First-principles data

MgZrNi10 [Pmmm] by DFT (r2SCAN) → average volume per atom 12.5 Å³ per atom
sodium plutonium oxide (Na6PuO6) [No. 148] by r2SCAN+U → average volume per atom 13.8 Å³ per atom
sodium neptunium oxide (Na4NpO5) [No. 87] by r2SCAN+U → average volume per atom 12.9 Å³ per atom; vs measured: volume 13.10 Å³/atom (298 K, diffraction)
TiTaTe4 [P2/m] by r2SCAN+rVV10 → average volume per atom 28.0 Å³ per atom
cerium silver fluoride (CeAg3F7) [No. 8] by DFT (r2SCAN) → average volume per atom 16.2 Å³ per atom
LaSiBi [No. 63] by r2SCAN+rVV10 → average volume per atom 27.8 Å³ per atom
KScSnBr6 [P-31c] by r2SCAN+rVV10 → average volume per atom 34.4 Å³ per atom
scandium niobium carbide (ScNbC2) [No. 194] by DFT (r2SCAN) → average volume per atom 11.8 Å³ per atom
lithium copper vanadate [No. 74] by DFT (r2SCAN) → average volume per atom 10.1 Å³ per atom; vs measured: volume 10.26 Å³/atom (diffraction)
intermetallic Sr2MgSn8 [No. 123] by DFT (r2SCAN) → average volume per atom 28.3 Å³ per atom
lanthanum nickel iridium arsenide (La2NiIr3As4) [No. 115] by DFT (r2SCAN) → average volume per atom 18.6 Å³ per atom
Y3RuPt2InSn2 [Amm2] by DFT (r2SCAN) → average volume per atom 21.4 Å³ per atom
LiMnIn4S8 [Cm] by DFT (r2SCAN) → average volume per atom 21.9 Å³ per atom
La3YSn12 [P4/mmm] by DFT (r2SCAN) → average volume per atom 27.2 Å³ per atom
Tl2PbThS4 [P2/m] by r2SCAN+rVV10 → average volume per atom 28.2 Å³ per atom
TiVPt2 [P4/mmm] by DFT (r2SCAN) → average volume per atom 14.9 Å³ per atom